{"compound": "BNbO4", "space_group": "F-43m", "method": "HISS+SOC", "theoretical E_gap [eV]": 6.87}
{"compound": "SrWO₄ (strontium tungsten oxide)", "space_group": "Cmc2₁", "method": "HSE", "theoretical E_gap [eV]": 3.13}
{"compound": "Ti2InN", "space_group": "R3m", "method": "HSEsol", "theoretical E_gap [eV]": 0.00, "expt.": "Ti2InN (Cr2AlC type, P63/mmc): band gap = 0 eV (a metal, no gap)"}
{"compound": "NbRh2Zn", "space_group": "I4/mmm", "method": "PBEsol+DMFT", "theoretical E_gap [eV]": 0.00}
{"compound": "tetragonal barium dioxide", "method": "HSE06@PBE", "theoretical E_gap [eV]": 3.89}
{"compound": "B1 calcium monotelluride", "method": "DD-RSH-CAM", "theoretical E_gap [eV]": 2.64, "expt.": "optical gap = 4.1 eV"}
{"compound": "Sr4SSe3", "space_group": "Pmmm", "method": "HSEsol", "theoretical E_gap [eV]": 3.04}
{"compound": "MnBi₂O₆", "space_group": "P3̄1m", "method": "HISS", "remark": "not the ground state; doubtful", "theoretical E_gap [eV]": 1.55}
{"compound": "TaNbCo₆Al₄", "space_group": "I4/mmm", "system": "-2.25% isotropic strain within the (001) plane", "method": "r²SCAN+rVV10", "theoretical E_gap [eV]": 0.00}
{"compound": "Mg₆SO₃Se₂", "space_group": "P1", "method": "GW (G0W0@HSE06)", "theoretical E_gap [eV]": 3.79}
{"compound": "Sb₃AlNAs₃", "space_group": "Cm", "system": "under biaxial strain of +3% in the (001) plane, other dimensions fixed", "method": "GGA-PBEsol", "theoretical E_gap [eV]": 0.00}
{"compound": "CoAuAgIn₂", "space_group": "P3m1", "method": "r²SCAN", "theoretical E_gap [eV]": 0.00}
{"compound": "alpha-PbBiVO₅", "system": "external pressure of 2.5 GPa", "method": "HSE", "theoretical E_gap [eV]": 3.75}
{"compound": "half-Heusler HfPtGe", "space_group": "F4̄3m", "system": "under biaxial strain of +2.4% in the (111) plane, other dimensions fixed", "method": "r²SCAN", "theoretical E_gap [eV]": 1.04}
{"compound": "HfSi2O6", "space_group": "Cm", "method": "TPSSh", "theoretical E_gap [eV]": 3.89}
{"compound": "Ba₂SrPbPt₂O₆", "space_group": "Cm", "method": "r²SCAN+rVV10", "theoretical E_gap [eV]": 0.66}